Computed values

Calculations on Hf3VN4 (space group Pm-3m) with DFT-PBE (remark: not the ground state) yield a DOS near EF (about ±0.2 eV) of 0.387 states/eV per atom, an electron spin polarization in an energy window around EF of 25.25 % and a highest spin moment of any atom of 1.723 Bohr magnetons.
Calculations on RhRu5 (space group P-6m2) with DFT-PBE yield a calculated band gap of 0.0 eV.
With GLLB-SC, we obtain for NaCl-type strontium monoselenide (2 GPa) a calculated min. direct gap of 4.638 eV. Experiment gives SrSe (NaCl type, Fm-3m) at ambient pressure a smallest direct gap of 4.47 eV (single crystal, 2 K, direct gap at X point).
With DFT-PBE, we obtain for antifluorite dilithium sulfide (space group Fm-3m) (15 GPa) a volume of 12 Å3/atom. Experiment gives Li2S (Fm-3m) at ambient pressure a volume of 15.62 Å³/atom (diffraction).